Simulation summary

NaCl-type ZnTe by AM05 -> electronic DOS in a window of about ±0.2 eV centered on the Fermi energy 0.485 states/eV per atom, mean Fermi speed 6.648 10⁵ m/s
3R-InSe, +1.6% uniaxial strain along [11-20] by LDA (remark: doubtful: it includes the strain energy of another functional's geometry) -> energy relative to the unstrained structure 2.593 meV/atom
SrTiO3 in Imma, -2.4% biaxial strain in the (001) plane by LDA -> volume 11.1 Å³/atom [expt.: unstrained SrTiO3 (Pm-3m): volume = 11.91 Å³/atom (diffraction)]
zinc-blende GaN in F-43m by PBE (remark: without LO-TO splitting) -> highest phonon wavenumber at q = 0 (without LO–TO splitting) 517 cm⁻¹ [expt.: highest zone-centre phonon = 552 cm⁻¹]
zinc-blende GaP in F-43m by PBE (remark: without LO-TO splitting) -> highest phonon wavenumber at q = 0 (without LO–TO splitting) 345 cm⁻¹ [expt.: highest zone-centre phonon = 367.3 cm⁻¹ (zinc blende, 300 K, Raman scattering)]
CuPt-ordered Ga2AsSb in R3m by PBE -> electronic DOS in a window of about ±0.2 eV centered on the Fermi energy 0.032 states/eV per atom
rhombohedral Cs2ClI in R-3m, #166 by PBEsol -> bulk modulus B0 12 GPa
CsCl-type PtMn by PBE (remark: not the ground state) -> volume 15.2 Å³/atom [expt.: PtMn (P4/mmm): volume = 13.79 Å³/atom (diffraction)]
trigonal AuCuSn2 in P3m1, #156, +1% uniaxial strain along [0001] by PBEsol -> calculated E_gap 0.00 eV
ReSnSe4 in P-6m2 by PBE+D3(BJ) -> ρ0 × λ (∥ c) 98.01 10⁻¹⁶ Ω m²
L1₁-ordered CuPt, on the lattice of NiPt by LDA (remark: doubtful) -> electronic DOS in a window of about ±0.2 eV centered on the Fermi energy 0.400 states/eV per atom
beta-HgS in F-43m, #216 by PBEsol -> ρ 7.586 g/cm^3, average nearest-neighbour interatomic distance 2.548 Å, cell length a 5.884 Å, avg. NN distance at the Hg site (4 neighbors) 2.548 Å [expt.: density = 7730 kg/m³, or 7.73 g/cm³ (β, 298 K), a = 5.85 Å (cF8)]
monoclinic NaVO2 in C2/m, #12, +1% biaxial strain in the (001) plane by vdW-DF -> electronic DOS in a window of about ±0.4 eV centered on the Fermi energy 0.547 states/eV per atom, max. atomic spin moment ms 1.629 Bohr magnetons [expt.: unstrained NaVO2 (C2/m): ordered moment = 0.98 μB (powder, for V)]
MnPBr in Pca21, spins alternating (001) planes by LDA -> volume 16.4 Å³/atom
rhombohedral CdGePSb in R3m, #160 by PBEsol -> volume 26.7 Å³/atom
Rb2TaNbO6 in Fm-3m by r2SCAN -> heat of formation -2.79 eV/atom
perovskite KMgF3 by r2SCAN -> cell length a 3.971 Å, ρ 3.194 g/cm^3, average nearest-neighbour interatomic distance 2.150 Å [expt.: a = 3.97 Å (cubic perovskite), density = 3.15 g/cm³ (perovskite)]
rhombohedral AuAg3In in R3m, #160, -3% biaxial strain in the (0001) plane by PBEsol (remark: doubtful) -> energy relative to the unstrained structure 18.77 meV/atom
tetragonal Cs2AuBiI6 in P4/mmm, #123 by PBEsol -> volume 42.8 Å³/atom
trigonal YbMg2SbBi in P3m1, #156, -1.5% uniaxial strain along [0001] by PBE -> volume 29.1 Å³/atom
tetragonal KIn2CP in P4mm, #99, -0.75% biaxial strain in the (110) plane by PBE -> energy relative to the unstrained structure 0.770 meV/atom, average in-plane stress (σxx + σyy)/2 (tensile > 0) -0.581 GPa
SnWO5 in I4mm by PBEsol -> calculated E_gap 2.17 eV
zincblende FeN in F-43m, #216, -0.8% uniaxial strain along [110] by PET-OMat-S (machine-learned potential) (remark: without LO-TO splitting) -> highest phonon wavenumber at q = 0 (without LO–TO splitting) 612 cm⁻¹
L12 MnZn3 by PBE (remark: not the ground state) -> electronic DOS in a window of about ±0.2 eV centered on the Fermi energy 0.576 states/eV per atom, mean Fermi speed 4.959 10⁵ m/s, degree of spin polarisation around EF -30.26 %, max. atomic spin moment ms 2.897 Bohr magnetons, relative energy vs. the P63/mmc polymorph -8.77 meV/atom [expt.: MnZn3 (α): ordered moment = 2.5 μB (for Mn, neutron diffraction)]
monoclinic Y2TaNbO8 in C2, #5 by MACE-MPA-0 (machine-learned potential) -> lowest zone-center optical phonon frequency (negative if imaginary) 110.7 cm⁻¹
tetragonal MnCuAg2 in P4/mmm, #123 by PBE (remark: not the ground state) -> electronic DOS in a window of about ±0.2 eV centered on the Fermi energy 0.440 states/eV per atom, degree of spin polarisation around EF -30.76 %, max. atomic spin moment ms 3.864 Bohr magnetons
TiCrNbN3 in Imm2, at 16 GPa by PBE -> electronic DOS in a window of about ±0.2 eV centered on the Fermi energy 0.465 states/eV per atom, degree of spin polarisation around EF 10.40 %, max. atomic spin moment ms 2.364 Bohr magnetons
hexagonal Zr5Ge3 in P6_3/mcm, #193, +3% uniaxial strain along [0001] by r2SCAN -> electronic DOS in a window of about ±0.4 eV centered on the Fermi energy 0.501 states/eV per atom
MoSe2, two-dimensional crystal by PBEsol (remark: doubtful) -> electron band mass 0.54 m_0
rhombohedral LiOH in R3m, #160, -4.5% uniaxial strain along [0001] by PBEsol -> lowest zone-center optical phonon frequency (negative if imaginary) 363.5 cm⁻¹, average ε∞ 2.663
orthorhombic CoCuGaSb in Pmc2_1, #26 by PBEsol -> heat of formation -0.07 eV/atom
ZnSnN2 in R3m, +1% biaxial strain in the (0001) plane by r²SCAN+rVV10 -> volume 13.7 Å³/atom